First-principles data

Task: estimate the HSE06 result for cubic NiO.
Answer: calculated smallest direct band-gap energy Eg,dir 5.02 eV
When NiO (R-3m) is measured, the band gap is 4.0 eV (powder, O K-edge x-ray emission and absorption).

Task: estimate the r²SCAN result for LiBTeO5(11-1) in Cc (remark: perhaps lowered by a distortion).
Answer: surface energy σ 1.4 J m-2

Q: What does r²SCAN give for NiGe2O6(601) in Pnma (non-spin-polarized) (remark: may be polar)?
A: The surface energy σ is 1.3 J m-2.

Q: What does r²SCAN give for Bi2Ca4O in I4/mmm?
A: The elastic shear modulus is 34 GPa and the E is 83 GPa.